With GGA-PBEsol, we obtain for SrSn2Te3 (strontium tin telluride) (space group #12) (remark: doubtful: it relaxed to a cell whose proportions differ from the given one's by over 8%) a volume of 33 Å³ per atom.

Calculations on Zr5Se4 (zirconium selenide) (space group #87) with GGA-PBEsol yield a volume of 21 Å³ per atom.

Calculations on ScGeTe3 (space group P21/m) with rVV10 yield a volume of 31 Å³ per atom.

Calculations on the Ta-Nb-Cr-Ni compound TaNbCr3Ni (space group #10) with SevenNet-l3i5 (machine-learned potential) yield a volume of 14 Å³ per atom.

With DFT-LDA, we obtain for MgZnGa2Al2O8 (space group #44) a volume of 10 Å³ per atom.

Calculations on the Ag-Ni-Pd-Sn compound AgNiPd3Sn (space group #160) with r²SCAN yield a volume of 16 Å³ per atom.

With r²SCAN, we obtain for the V-Co compound V4Co5 (space group #139) a volume of 11 Å³ per atom.

Calculations on ZrHfS3Te (space group Cm) with rev-vdW-DF2 yield a volume of 25 Å³ per atom.

When Ba5Nb4O15 (P-3m1) is measured, the volume is 14.28 Å³/atom (298 K, diffraction). With r²SCAN, we obtain for hexagonal perovskite Ba5Nb4O15 a volume of 14 Å³ per atom.

With r²SCAN, we obtain for GaAlSTeSe (space group #1) a volume of 27 Å³ per atom.

Calculations on HgZn4STe4 (space group #44) with MACE-MPA-0 (machine-learned potential) yield a volume of 29 Å³ per atom.

With r²SCAN, we obtain for Ga2Al3InN6 (gallium aluminum indium nitride) (space group #1) a volume of 12 Å³ per atom.

Calculations on LuOH (space group #166) with r²SCAN yield a volume of 12 Å³ per atom.

Calculations on YScGe2 (space group Pmc21) with PET-MAD-S 1.6 (machine-learned potential) yield a volume of 21 Å³ per atom.

With GGA-PBEsol, we obtain for BaSr2Bi2 (space group P-3m1) a volume of 41 Å³ per atom.

Calculations on MgZnCd4S2Se4 (space group #8) with GGA-PBEsol yield a volume of 26 Å³ per atom.

Calculations on the Mo-Co-Pt compound MoCo5Pt6 (space group #71) with EAM (force field) yield a volume of 13 Å³ per atom.

Experimentally, CaGe2O5 (P-1) has a volume of 11.35 Å³/atom (diffraction). Calculations on triclinic CaGe2O5 with GGA-PBEsol yield a volume of 11 Å³ per atom.

With r²SCAN, we obtain for the Pu-Ga compound Pu3Ga (space group #221) (remark: not the ground state) a volume of 25 Å³ per atom.

Calculations on MnAuO3 (space group P21/m) with PET-OMat-S (machine-learned potential) (remark: not the ground state) yield a volume of 14 Å³ per atom.

With vdW-DF-C09, we obtain for CuSi2P3 (space group Cm) a volume of 18 Å³ per atom.

Calculations on KRbCd2F6 (potassium rubidium cadmium fluoride) (space group #225) with PET-MAD-S 1.6 (machine-learned potential) yield a volume of 17 Å³ per atom.

Calculations on BaSrPd2Te2 (barium strontium palladium telluride) (space group #7) with HSE yield a volume of 28 Å³ per atom.

Calculations on Mn4Fe2Pt2PdNi (space group #107) with r²SCAN yield a volume of 14 Å³ per atom.